First-principles data

Q: What does r2SCAN+D3(BJ) give for a sheet of Bi4SeS5 (remark: doubtful)?
A: The E_vac − E_VBM is 6.7 eV.

Q: What does GW (G0W0@PBE) give for α-BeCl2 (-2% biaxial strain parallel to (100))?
A: The calculated smallest direct gap is 9.413 eV.

Q: What does PET-OMat-S (machine-learned potential) give for RbLaS2 (R-3m) (ε_biax = +2% in the (0001) plane, all other strains zero)?
A: The lowest ω_opt(Γ) (< 0 if imaginary) is 57.47 cm^-1.

Task: estimate the PBE result for SnGe4Si (Imm2) (+1% biaxial strain parallel to (001)).
Answer: cell volume per atom 26 Å³ per atom

Q: What does PET-MAD-S 1.6 (machine-learned potential) give for ordered Ge0.25Si0.75O2 (P2/m) (+2% strain applied along the [100] axis)?
A: The strain-induced change in total energy is 2.912 meV/atom and the uniaxial stress (tension positive) is 5.644 GPa.

Task: estimate the PBE result for L12 ScGa3 (Pm-3m).
Answer: polycrystalline shear modulus in the Voigt-Reuss-Hill approximation 35.97 GPa, Hill-averaged Young's modulus 92.54 GPa, stiffness matrix element C11 125.7 GPa, stiffness matrix element C12 45.50 GPa, stiffness matrix element C44 33.45 GPa and Voigt-Reuss-Hill Poisson ratio ν_VRH 0.286

Q: What does PBE give for KTaO2S (P4mm)?
A: The crystal density is 5.003 g/cm3, the average nearest-neighbor distance ⟨dNN⟩ is 2.207 Å, the a is 3.840 Å, the lattice constant c is 6.394 Å and the average Ta-site bond length (5 nearest neighbors) is 2.037 Å.

Q: What does PBEsol give for GaAl2P2As (P3m1)?
A: The lowest ω_opt(Γ) (< 0 if imaginary) is 67.68 cm^-1, the average high-frequency dielectric constant is 9.562 and the isotropically averaged refractive index n(λ → ∞) is 3.092.

Task: estimate the PBE+rVV10L result for ordered Ta0.5Nb0.5N (P-6) (remark: doubtful: it includes the strain energy of another functional's geometry).
Answer: enthalpy of formation -1.2 eV/atom

Q: What does GFN1-xTB (tight binding) give for ZrSi5N8 (Pm)?
A: The cell volume per atom is 12 Å³ per atom.

Task: estimate the LDA result for Ca2CdSnCl8 (P4mm) (at a pressure of 1.5 GPa).
Answer: calculated bandgap 1.4 eV

Task: estimate the PBEsol result for Ga5P2As2Sb (I-4m2) (+3.6% biaxial strain in the (001) plane).
Answer: a 4.152 Å, lattice constant c 27.27 Å, crystal density 4.818 g/cm3, average nearest-neighbor distance ⟨dNN⟩ 2.468 Å, smallest first-neighbour distance of arsenic 2.484 Å and distance from arsenic to the furthest atom in its first coordination sphere 2.485 Å

Task: estimate the PBEsol result for SrTi2SnO6 (Fm-3m) (cell parameters taken from BaTi2SnO6).
Answer: average nearest-neighbor distance ⟨dNN⟩ 2.131 Å and average Sr-site bond length (12 nearest neighbors) 2.783 Å

Q: What does vdW-DF-C09 give for MgLaLuSe4 (I4mm) (remark: doubtful: it includes the strain energy of another functional's geometry)?
A: The enthalpy of formation is -1.5 eV/atom.

Q: What does PBE give for ordered Sn0.5Si0.5O2 (F-43m) (remark: doubtful)?
A: The harmonic mean of the directional hole effective masses is 2.584 mₑ.

Task: estimate the LDA result for Cd2HgS3 (P3m1) (+2% biaxial strain in the (0001) plane).
Answer: cell volume per atom 25 Å³ per atom

Task: estimate the PBEsol result for Na3SbS4 (I-43m) (remark: doubtful).
Answer: Voigt-Reuss-Hill Poisson ratio ν_VRH 0.381 and shear sound speed (polycrystalline) 1.478 km s⁻¹

Task: estimate the WC result for Ta2Nb2Si3Ge (Pm) (+1.5% biaxial strain parallel to (001)).
Answer: density of states within about 0.2 eV of the Fermi energy 0.455 states/eV per atom

Task: estimate the MACE-MPA-0 (machine-learned potential) result for Ag3Cu3Sn2 (Pm).
Answer: enthalpy of formation 0.1 eV/atom

In experiments on unstrained InN (P63mc), the volume is 15.39 Å³/atom (diffraction).
Task: estimate the MACE-MPA-0 (machine-learned potential) result for wurtzite InN (+0.5% biaxial strain parallel to (0001)).
Answer: cell volume per atom 16 Å³ per atom

When MnS (α, Fm-3m) is measured, the ordered moment is 5 μB (for Mn, 4.2 K).
Task: estimate the TASK result for MnS (R-3m).
Answer: maximum site-projected spin moment 4.346 μ_B

Q: What does PBE give for Na2P2Te3S3 (Cm)?
A: The electron band mass is 1.10 mₑ.

Task: estimate the PBE+D3(BJ) result for I-AuBr (I41/amd) (remark: doubtful).
Answer: electron band mass 0.30 mₑ

Q: What does PBEsol give for SiGeN2O (P2_1) (+2% biaxial strain parallel to (100))?
A: The cell volume per atom is 13 Å³ per atom.

Q: What does CHGNet 0.3.0 (machine-learned potential) give for CdHgNi4O8 (F-43m) (remark: without LO-TO splitting)?
A: The highest phonon wavenumber at q = 0 (without LO–TO splitting) is 630 cm^-1.

Task: estimate the PBEsol result for TaNbW2Mo2 (Amm2) (+2% strain applied along the [010] axis).
Answer: distance from tantalum to the furthest atom in its first coordination sphere 2.796 Å and mean transverse normal strain -0.624 %

Q: What does MACE-MPA-0+D3(BJ) (machine-learned potential) give for NaLiY2S4 (P1) (P1 order)?
A: The cell volume per atom is 21 Å³ per atom.

Q: What does PBEsol give for BePbSeS (Pmm2) (on the lattice of BeCdSeS)?
A: The average nearest-neighbor distance ⟨dNN⟩ is 2.227 Å and the average Pb-site bond length (4 nearest neighbors) is 2.702 Å.

Task: estimate the LAK result for ZrMn4Al8 (I4/mmm) (at a pressure of 2 GPa).
Answer: calculated bandgap 0.0 eV

Q: What does r2SCAN give for LaLuAl2O6 (P-3m1) (at a pressure of 3 GPa)?
A: The a is 3.515 Å, the lattice constant c is 11.38 Å, the crystal density is 6.325 g/cm3, the average nearest-neighbor distance ⟨dNN⟩ is 1.930 Å, the smallest first-neighbour distance of lutetium is 2.241 Å and the distance from lutetium to the furthest atom in its first coordination sphere is 2.241 Å.

Q: What does MACE-MPA-0 (machine-learned potential) give for PdAuSn8 (C222) (-0.75% biaxial strain parallel to (001))?
A: The strain-induced change in total energy is 0.719 meV/atom and the direction-averaged in-plane stress σip (positive for tension) is -0.608 GPa.

Task: estimate the PBE result for MnFeGe2 (P2_1) (+0.8% strain applied along the [100] axis).
Answer: a 4.747 Å, b-axis length 4.704 Å, lattice constant c 4.705 Å, crystal density 8.094 g/cm3, average nearest-neighbor distance ⟨dNN⟩ 2.391 Å and smallest first-neighbour distance of manganese 2.416 Å